Simulation summary

[PBE] CuPt-ordered Ga0.5Al0.5As, (11-20) facet, slab thickness = 6.0 Å: electron affinity = 4.93 eV
[HSE06@PBE] Li2HfO3 (lithium hafnium oxide) (C2/m), (100) facet, slab thickness = 9.3 Å: electron affinity = 1.07 eV
[vdW-DF-C09] AlAs (aluminum arsenide), (110) facet, slab thickness = 6.1 Å: electron affinity = 4.98 eV [lab value: AlAs (F-43m): electron affinity 3.5 eV (approximate value)]
[r2SCAN] PbZnS2 (lead zinc sulfide) (R3m), (11-20) facet, slab thickness = 7.8 Å: electron affinity = 3.31 eV
[HSE06] Mg2ZnO3 (magnesium zinc oxide) (Immm), (001) facet, slab thickness = 13.6 Å: electron affinity = 2.62 eV
[PBE] ordered Mg0.2Zn0.8O (I-4), (100) facet, slab thickness = 7.2 Å: electron affinity = 4.38 eV [lab value: Mg0.2Zn0.8O (P63mc): electron affinity 3.7 eV (film, UPS and UV-vis Tauc gap)]
[PBEsol] zinc-blende GaSb (F-43m), (110) surface, 8.6 Å film: electron affinity = 4.05 eV [lab value: electron affinity 4.06 eV (single crystal, (110) face, photoelectric threshold minus gap)]
[PW91] ordered In0.5Al0.25Ga0.25Se0.5Te0.5, freestanding sheet (remark: doubtful): electron affinity = 4.60 eV
[PBE] InGa2Al2Sb5 (R3m), (11-20) surface, 4.5 Å film: electron affinity = 3.79 eV
[PBEsol] InBP2 (R3m), (11-20) facet, slab thickness = 7.4 Å: electron affinity = 4.47 eV
[PBE] YNbO4 (yttrium niobium oxide) (P2/c), (001) facet, slab thickness = 8.0 Å: electron affinity = 3.61 eV
[PBEsol+D3(BJ)] CaBe2As2 (calcium beryllium arsenide) (P-3m1), (11-20) facet, slab thickness = 7.7 Å: electron affinity = 2.78 eV